First-principles data

Experimentally, undoped HfO2 (monoclinic, P21/c) has a band gap of 5.7 eV.
Q: What does WC give for a neutral Hf self-interstitial in m-HfO₂ (supercell of 24 atoms)?
A: The computed widest gap near the Fermi level is 2.169 eV and the computed gap between filled and empty levels is 0.286 eV.

As measured, undoped CdAl2S4 (tetragonal, I-4) has a band gap of 4.2 eV (approximate).
Task: estimate the vdW-DF result for a Cl substitutional on S in tetragonal CdAl₂S₄ (space group #141) (1 of 16 replaced).
Answer: computed widest gap near the Fermi level 2.200 eV and computed gap between filled and empty levels 0.000 eV

When KBe2BO3F2 (R32) is measured, the optical gap is 8.43 eV (UV absorption edge).
Q: What does TPSS give for KBBF (KBe₂BO₃F₂)?
A: The computed widest gap near the Fermi level is 6.504 eV and the computed gap between filled and empty levels is 6.504 eV.

Task: estimate the mBJ result for a Se substitutional on As in rhombohedral Tl₃AsS₃ (space group #160) (1 of 4 replaced).
Answer: computed widest gap near the Fermi level 0.973 eV and computed gap between filled and empty levels 0.000 eV

Q: What does PBE give for a Cu substitutional on Mn in tetragonal Mg₃MnTe₄ (space group #115) (1 of 4 replaced)?
A: The computed widest gap near the Fermi level is 1.149 eV and the computed gap between filled and empty levels is 0.000 eV.

Task: estimate the HSE03 result for a neutral Ge vacancy defect (site 4 of 5) in monoclinic ordered Si₀.₅Ge₂.₅N₄ (space group #6) (supercell of 28 atoms).
Answer: computed widest gap near the Fermi level 1.396 eV, computed gap between filled and empty levels 0.663 eV, net spin moment of the cell 4 μB and largest spin moment on one atom 0.625 μB

Task: estimate the PBEsol result for a neutral I vacancy defect in a sheet of BaBrI (supercell of 36 atoms).
Answer: computed widest gap near the Fermi level 3.381 eV and computed gap between filled and empty levels 0.852 eV

Measurements on InBO3 (R-3c) find a band gap of 5.4 eV (powder).
Task: estimate the mBJ result for calcite-type InBO₃.
Answer: computed widest gap near the Fermi level 4.941 eV and computed gap between filled and empty levels 4.941 eV

When undoped ZnSe (zincblende, F-43m) is measured, the band gap is 2.67 eV.
Q: What does PBEsol give for neutral Li at an interstitial site in ZnSe (supercell of 32 atoms)?
A: The computed widest gap near the Fermi level is 1.245 eV and the computed gap between filled and empty levels is 0.000 eV.

Task: estimate the HSE06@PBE result for tetragonal BaHfO₂S (space group #99).
Answer: computed widest gap near the Fermi level 4.232 eV and computed gap between filled and empty levels 4.232 eV

Experimentally, undoped Si3N4 (amorphous) has a band gap of 5.0 eV (stoichiometric).
Q: What does HSE06@PBE give for a neutral Si interstitial in beta-Si3N4 (space group P63/m) (28-atom cell)?
A: The computed widest gap near the Fermi level is 2.041 eV and the computed gap between filled and empty levels is 1.942 eV.

Task: estimate the PBEsol+D3 result for orthorhombic CdHgBe₃Se₅ (space group #44).
Answer: computed widest gap near the Fermi level 1.267 eV and computed gap between filled and empty levels 1.267 eV

Task: estimate the PBE+D3 result for a Si substitutional on Sb (3-fold site) in a sheet of ordered BiSbSe₀.₅TeS₁.₅ (12.5% Si-doped).
Answer: computed widest gap near the Fermi level 0.446 eV and computed gap between filled and empty levels 0.000 eV

Task: estimate the optB88-vdW result for a Mn substitutional on Al (site 1 of 2) in monoclinic InGa₃Al₂N₆ (space group #8) (16.7% Mn-doped) (remark: doubtful).
Answer: computed widest gap near the Fermi level 0.611 eV

Task: estimate the vdW-DF-C09 result for a neutral Ba vacancy in Ba2TiPbO6 (space group P4mm) (30-atom cell) (remark: doubtful: the moment doesn't fit the electron count, so bands are partly filled on this k-mesh).
Answer: computed widest gap near the Fermi level 0.948 eV and computed gap between filled and empty levels 0.000 eV

Task: estimate the r²SCAN result for monoclinic YAl₂N₃ (space group #11).
Answer: computed widest gap near the Fermi level 1.984 eV and computed gap between filled and empty levels 1.984 eV

Task: estimate the AM05 result for monoclinic Li₃Cl₂Br (space group #12).
Answer: computed widest gap near the Fermi level 5.473 eV and computed gap between filled and empty levels 5.473 eV

Task: estimate the HSE06@PBE result for a neutral S-on-Sn antisite (next to 2 S and 4 Se) in a sheet of SnSSe (36-atom cell).
Answer: computed widest gap near the Fermi level 1.556 eV and computed gap between filled and empty levels 1.556 eV

Task: estimate the TPSS result for Mg2ZnO3 (space group P3m1).
Answer: computed widest gap near the Fermi level 2.175 eV and computed gap between filled and empty levels 2.175 eV

Task: estimate the AM05 result for orthorhombic TiSn₃O₈ (space group #71).
Answer: computed widest gap near the Fermi level 1.440 eV and computed gap between filled and empty levels 1.440 eV

Task: estimate the PBE result for rhombohedral LiYS₂ (space group #166).
Answer: computed widest gap near the Fermi level 1.962 eV and computed gap between filled and empty levels 1.962 eV

Q: What does HSE06 give for AlGaN2 (space group P3m1)?
A: The computed widest gap near the Fermi level is 4.228 eV and the computed gap between filled and empty levels is 4.228 eV.

Experiment gives undoped Al2S3 (α, P61) a band gap of 4.1 eV (300 K).
Q: What does r²SCAN give for a neutral S vacancy defect (site 1 of 3) in monoclinic Al₂S₃ (space group #9) (supercell of 30 atoms)?
A: The computed widest gap near the Fermi level is 3.217 eV and the computed gap between filled and empty levels is 3.217 eV.

Q: What does HSE06@PBE give for a neutral O vacancy defect (site 3 of 4) in tetragonal ordered HfSn₀.₂₅Ge₀.₂₅Si₀.₅O₄ (space group #115) (supercell of 24 atoms)?
A: The computed widest gap near the Fermi level is 3.383 eV and the computed gap between filled and empty levels is 3.383 eV.